First-principles data

When monoclinic CdAsS2Br (space group #12) is calculated with rMS-RPBEl (remark: doubtful: it relaxed to a cell whose proportions differ from the given one's by over 8%), the V/N is 28 A^3/atom.
When Nb6CN2 (space group P-31m) is calculated with DFT-PBEsol, the V/N is 13 A^3/atom.
When triclinic AlInAg2Te2Se2 (space group #1) is calculated with DFT (LDA), the V/N is 28 A^3/atom.
We ran PET-MAD-S 1.6 (machine-learned potential) on tetragonal MgK2SiTe4 (space group #82) and found that its V/N is 37 A^3/atom.
We ran DFT-PBEsol on Mg4Bi6O13 (space group Amm2) and found that its Debye temperature from elastic constants is 269.1 K.
We ran GW (G0W0@PBE) on tetragonal IrV (+1% biaxial strain in the (100) plane) and found that its D(E) averaged from about 0.2 eV below to about 0.2 eV above E_F is 0.969 states/eV per atom and its mean carrier speed at the Fermi energy is 4.618 10⁵ m/s.
We ran DFT-r2SCAN on cubic Sr4S3Se (space group #221) and found that its lattice parameter along the a axis is 6.104 Å, its theoretical density is 3.838 g/cm3 and its mean nearest-neighbour (NN) spacing is 3.052 Å.
When L12 Ir3Ti (space group #221) is calculated with PBEsol+DMFT, the largest persistent d-electron local moment in the paramagnet is 0.046 Bohr magnetons, the largest instantaneous d-shell moment m_inst is 1.565 Bohr magnetons and the quasiparticle mass enhancement factor m*/m_b is 1.015.
When tetragonal AlB4N5 (space group #82) is calculated with GFN1-xTB (tight binding), the v_t (polycrystal) is 8.022 km/s and the Debye temperature from elastic constants is 1387 K.
We ran DFT-PBEsol on trigonal Ga2B4As3N3 (space group #156) and found that its V/N is 11 A^3/atom.
When rhombohedral TeO3 (space group #167) (at 6 GPa) is calculated with DFT-PBEsol, the elastic stiffness coefficient c44 is 175.6 GPa, the polycrystalline Poisson's ratio ν (Hill average) is 0.175, the longitudinal wave speed c_L in a polycrystal is 6.454 km/s, the v_t (polycrystal) is 4.049 km/s and the Debye temperature from elastic constants is 596.1 K.
We ran DFT-PBEsol on orthorhombic Al4Ni2TaTi (space group #25) and found that its wavenumber of the lowest-lying optical phonon at the Brillouin zone centre (negative if imaginary) is 59.58 cm^-1.
We ran DFT-r2SCAN on tetragonal W2ZnSrO8 (space group #82) (remark: doubtful: two programs disagree under PBEsol) and found that its hole eff. mass (directional harmonic avg.) is 2.140 m_0.
When GaAlNP (space group Pmc21) is calculated with DFT-r2SCAN, the V/N is 15 A^3/atom.
We ran DFT (LDA) on tetragonal SrGeN2 (space group #122) (remark: doubtful: it includes the strain energy of another functional's geometry) and found that its E_f is -0.9 eV/atom.
In the lab, unstrained SnS2 (CdI2 type (C6), P-3m1) shows a smallest direct gap of 2.88 eV (direct transition, optical absorption). When 4H-SnS2 (space group #186) (+5.4% shear strain between [0001] and [1-100]) is calculated with PBEsol+D3, the calculated direct band gap is 1.302 eV.
When monoclinic Ca5SrO6 (space group #12) is calculated with DFT-r2SCAN (remark: doubtful), the average electron effective mass is 0.56 m_0.
As measured, TaO2 (I41/a) has a volume of 11.31 Å³/atom (diffraction). We ran DFT-r2SCAN on rutile TaO2 and found that its V/N is 12 A^3/atom.
When rhombohedral Lu2MgSiO6 (space group #148) is calculated with DFT-PBEsol, the static dielectric constant κ is 24.
When tetragonal Zn2Pd3Hf (space group #123) (on the lattice of NbPd3Zn2) is calculated with DFT-r2SCAN, the c-axis resistivity scaling figure of merit (ρ_0λ) is 11.90 10⁻¹⁶ Ω m².
When orthorhombic CdLa2O2 (space group #69) is calculated with DFT (LDA), the D(E) averaged from about 0.4 eV below to about 0.4 eV above E_F is 0.579 states/eV per atom.
When Mg6GaAl (space group Amm2) is calculated with DFT-r2SCAN, the E_f is 0.0 eV/atom.
As measured, ZnP2 (P21/c) has a hole mass of 4.27 m_e (along a, exciton reflectivity and transmission spectra). We ran SCAN+rVV10 on orthorhombic ZnP2 (space group #33) and found that its hole eff. mass (directional harmonic avg.) is 0.401 m_0.
Experiment gives Rh3Nb (Pm-3m) a volume of 14.43 Å³/atom (diffraction). When L12 Rh3Nb is calculated with r2SCAN+SOC, the V/N is 14 A^3/atom.